Calculated properties

Within r2SCAN meta-GGA, the neutral lead vacancy in β-PbO (32-site supercell, μ_Pb at the Pb-rich limit) (remark: doubtful: it includes the strain energy of another functional's geometry) is found to have a defect formation energy of 3.91 eV.
the (112̄0) HfSiC₂ surface in R3m (6.6 Å thin film) was studied in HSE06@PBE, where its theoretical bandgap equals 1.62 eV.
Substitutional germanium on the silicon site in fluorite-type CoSi₂ (6.25% Ge doping) was studied in DFT (PBE), where its DOS within ~0.4 eV of EF equals 0.367 states/eV per atom.
Within DFT (PBE), the (001) MnSe surface in Fm3̄m (10.2 Å thin film) is found to have a theoretical bandgap of 0.00 eV. As measured, bulk MnSe (NaCl type, Fm-3m) has a band gap of 2.5 eV.
Within DFT (PBEsol), the (100) surface of Pd4ZnAl in Pmn21 (4.1 Å film) is found to have a vacuum work function of 4.78 eV.
Within DFT (PBE), Ga₂Se₂S in P1 is found to have a lattice constant a of 6.631 Å, a lattice constant b of 6.724 Å and a cell length c of 6.749 Å.
Within DFT (PBEsol), a neutral interstitial boron atom in ε-ZrH₂ (24-site supercell, μ_H at the H-rich limit) is found to have a defect formation energy of 1.71 eV.
A sheet of monoclinic As2Se3 in P21/c (1 layer) was studied in PBE+D3(BJ), where its theoretical bandgap equals 1.48 eV. As measured, As2Se3 (P21/c) has a band gap of 1.99 eV (an indirect gap, at 10 K, by electroabsorption, on a single crystal).